Calculated properties

- rutile-type TaO2: r²SCAN atomic volume 11.7 Å^3/atom [lab value: TaO2 (I41/a): volume 11.31 Å³/atom (diffraction)]
- P2OS2 (Cmc2_1, #36): rVV10 atomic volume 20.3 Å^3/atom
- Rh5Co (P4/mmm, #123): GGA-PBEsol atomic volume 13.0 Å^3/atom
- BaMgZnGa2 (F222, #22): OFR2 atomic volume 22.8 Å^3/atom
- SiGe5P8 (Cc, #9): GGA-PBEsol atomic volume 21.2 Å^3/atom
- Sc2SiSe (P4/mmm): DFT-LDA atomic volume 19.0 Å^3/atom
- Zr3S2Se4 (P-3m1, #164): rVV10+SOC atomic volume 25.0 Å^3/atom
- ZrPtNi4 (F-43m, #216), at 7.5 GPa: HSE03 atomic volume 12.2 Å^3/atom
- MgY3N (Pm-3m, #221), +1.5% biaxial strain in the (001) plane: optB86b-vdW atomic volume 23.1 Å^3/atom
- SnGe5 (P63mc): GGA-PBEsol atomic volume 24.7 Å^3/atom
- wurtzite AlN, -2.25% biaxial strain in the (11-20) plane: MEAM (force field) atomic volume 10.3 Å^3/atom [lab value: unstrained AlN (P63mc): volume 10.43 Å³/atom (diffraction)]
- AgInSn2 (P4/mmm, #123): HISS atomic volume 24.5 Å^3/atom
- hcp Fe (P6_3/mmc, #194): MEAM (force field) atomic volume 11.8 Å^3/atom [lab value: Fe (Im-3m): volume 11.64 Å³/atom (10 K, diffraction)]
- CsYIn2I4Br2 (P1, #1), -1% uniaxial strain along [001]: PET-OMat-S (machine-learned potential) atomic volume 48.5 Å^3/atom
- Rb4ZnSb2 (R-3m): B1WC atomic volume 46.3 Å^3/atom
- AcRhH6 (R-3m, #166): sX-LDA atomic volume 9.6 Å^3/atom